Computed values

At the HSE06 level, CsPSSe₂(110) (#71) (slab thickness = 17.0 Å) shows a mean NN distance of 2.461 Å, a separation of the film's two opposite outermost atomic planes of 14.59 Å and a minimum distance between any two atoms of 2.125 Å.

According to HSEsol, MgCd₂SSe₂(001) (#71) (slab thickness = 11.7 Å) has an IP of 5.9 eV.

According to LDA, Ta₂CrRu (#225) has a near-Fermi-level density of states (DOS, window half-width ≈ 0.4 eV) of 0.429 states/eV per atom.

According to r2SCAN, Mg₁₅Sc (#187) has an a of 6.404 Å and a lattice constant c of 10.25 Å.

At the r2SCAN level, RaI₄(100) (#2) (slab thickness = 11.6 Å) shows an electron affinity (EA) of 4.0 eV.

According to LDA, Ta₄Mo(001) (#139) (slab thickness = 8.2 Å) has a near-Fermi-level density of states (DOS, window half-width ≈ 0.2 eV) of 1.061 states/eV per atom.

According to PBEsol, MnPd₄Al₅(110) (#123) (slab thickness = 4.3 Å) has a surface energy of 1.5 J/m².

According to HSE06, NaSrCuF₆ (#149) has a calculated largest spacing between adjacent energy levels near the Fermi level of 4.627 eV, a calculated E_LUMO − E_HOMO of 4.109 eV and a max. atomic spin moment ms of 1.229 μB.

At the vdW-DF3-opt1 level, MgRh₂In(110) (#225) (slab thickness = 6.6 Å) (remark: doubtful: it includes the strain energy of another functional's geometry) shows a surface energy of 1.8 J/m².

At the sX-LDA level, HfTeH₂(112̄0) (#160) (slab thickness = 8.9 Å) shows an IP of 5.2 eV.

According to HSE06, ordered Mg₀.₅Zn₀.₅Te(100) (#33) (slab thickness = 11.4 Å) has an IP of 6.1 eV.

According to PET-OMat-S (machine-learned potential), TiNi2 (P63/mmc) has a mean atomic volume of 12 Å³ per atom.

According to r²SCAN+D3(BJ)-ATM+SOC, 1T-PtS2 (P-3m1) has a mean atomic volume of 19 Å³ per atom. Measurements on it find a volume of 18.26 Å³/atom (diffraction).

According to PET-OMat-S (machine-learned potential), CdSnAsSb (#160) has a lowest optical-branch frequency at the BZ center (negative for an imaginary mode) of 33.69 1/cm.

According to r2SCAN, SnSi (P21) has a median ħω of optical transitions of 2.406 eV and an enthalpy of mixing ΔH_mix with respect to pure P43212 silicon and P43212 tin of 120.4 meV/atom.

According to r2SCAN, AuGa (#62) has a near-Fermi-level density of states (DOS, window half-width ≈ 0.4 eV) of 0.241 states/eV per atom.

According to r²SCAN-L, Ca₃Mg₇Ag₄ (#12) has a near-Fermi-level density of states (DOS, window half-width ≈ 0.4 eV) of 0.531 states/eV per atom.

At the r²SCAN+SOC level, Zr₂NbPd(110) (#123) (slab thickness = 9.5 Å) shows a vacuum work function of 4.0 eV.

At the r2SCAN level, ordered Cs₀.₅Rb₀.₅Au (#38) shows a formation enthalpy of -0.3 eV/atom.

At the r2SCAN level, CsPd₂F₅ (#15) shows a near-Fermi-level density of states (DOS, window half-width ≈ 0.4 eV) of 0.491 states/eV per atom.

According to BEEF-vdW, a Fe_{Ga} center in wolframite-type GaTaO₄ (substitution level 1/4) has a total magnetization of the cell of 5 μB and a max. atomic spin moment ms of 3.998 μB.

At the HSE06 level, a neutral Ga_{Fe} center in Mn₆FeGaN₂ (#225) (cell size N_atoms = 40) shows a total magnetization of the cell of 95.83 μB and a max. atomic spin moment ms of 3.499 μB.

According to PBEsol, BaPtZnIn (R3m) has a formation enthalpy of -0.5 eV/atom.

According to r²SCAN+rVV10, ordered In₀.₄Ga₀.₆Sb(100) (#119) (slab thickness = 6.7 Å) (remark: doubtful: it includes the strain energy of another functional's geometry) has a surface energy of 0.6 J/m².

According to PBEsol, Cr₂GaC MAX phase has an a of 2.830 Å and a lattice constant c of 12.38 Å. Measurements on it find a = 2.898, c = 12.651 Å (Cr2AlC type).

According to EAM (force field), Co₃Cu (#59) has a G_Hill of 65.18 GPa, an E_VRH of 173.6 GPa, a maximum zone-centre phonon frequency ω_max of the modelled cell of 310.1 1/cm, a Voigt-Reuss-Hill Poisson ratio ν_VRH of 0.332, a polycrystalline longitudinal elastic wave velocity vl of 5.410 km s⁻¹ and a transverse sound velocity vt of the polycrystalline aggregate of 2.714 km s⁻¹.

According to PBEsol, a Mn_{Pt} center in PtCoO₂ delafossite (substitution level 1/7) has a near-Fermi-level density of states (DOS, window half-width ≈ 0.4 eV) of 0.311 states/eV per atom, a spin polarisation near the Fermi level of -0.20 %, a total magnetization of the cell of 4.013 μB and a max. atomic spin moment ms of 3.553 μB.

According to r2SCAN, the (010) surface of Ga3Al2PAs4 (Cm) (4.0 Å film) has a calculated bandgap of 2.1 eV.

At the HSE06+D3 level, ScOI (#12) shows an a of 19.71 Å, a unit-cell parameter b of 3.853 Å, a lattice constant c of 7.195 Å, a volumetric mass density of 4.575 g/cc, a mean NN distance of 2.405 Å and a conventional-cell β of 93.44 degrees. When ScOI (C2/m) is measured, a = 19.333, b = 3.861, c = 7.224 Å (on the paper's own axes).

According to vdW-DF-cx, Cu2SiS2Se (Imm2) (remark: doubtful) has an effective mass of electrons of 0.35 mₑ.

According to PBEsol, Hf₂NbVN₄ (#8) has a near-Fermi-level density of states (DOS, window half-width ≈ 0.2 eV) of 0.269 states/eV per atom, a G_Hill of 158.7 GPa, an E_VRH of 398.4 GPa, a Voigt-Reuss-Hill Poisson ratio ν_VRH of 0.255, a polycrystalline longitudinal elastic wave velocity vl of 6.666 km s⁻¹ and a transverse sound velocity vt of the polycrystalline aggregate of 3.822 km s⁻¹.

According to r2SCAN, Cs2Sn2Bi2I3Br9 (P1) (remark: doubtful: it includes the strain energy of another functional's geometry) has a ΔE_mix vs. P3̄1c CsSnBiBr₆ and P3̄1c CsSnBiI₆ of -1.670 meV/atom.